Q: What does r2SCAN give for Al1 Au5 Hf1 [P4/mmm]?
A: The basal-plane ρe-ph at room temperature is 29.29 μΩ·cm, the c-axis electron-phonon resistivity at room temperature is 27.50 μΩ·cm, the λ is 0.668 and the conduction-electron mean free path at room temperature is 4.522 nm.

Task: estimate the PBEsol result for yuanjiangite (AuSn).
Answer: basal-plane ρe-ph at room temperature 9.797 μΩ·cm, c-axis electron-phonon resistivity at room temperature 13.67 μΩ·cm, λ 0.485 and conduction-electron mean free path at room temperature 10.58 nm
When AuSn (P63/mmc) is measured, the resistivity is 8 μΩ cm (298 K) and the resistivity is 10 μΩ cm (nickel arsenide structure, 298 K, approximate).

Q: What does PBEsol give for AlB2-type TaB2 [P6/mmm] (remark: doubtful: two programs disagree under PBEsol)?
A: The basal-plane ρe-ph at room temperature is 9.591 μΩ·cm, the c-axis electron-phonon resistivity at room temperature is 9.328 μΩ·cm and the λ is 0.855.
As measured, TaB2 (P6/mmm) has a resistivity of 14 μΩ cm (295 K, handbook value).

Q: What does r2SCAN give for ZnScSe2 [P4/mmm] (on the lattice of MgScSe2)?
A: The basal-plane ρe-ph at room temperature is 25.72 μΩ·cm, the c-axis electron-phonon resistivity at room temperature is 32.54 μΩ·cm, the λ is 0.464 and the conduction-electron mean free path at room temperature is 5.636 nm.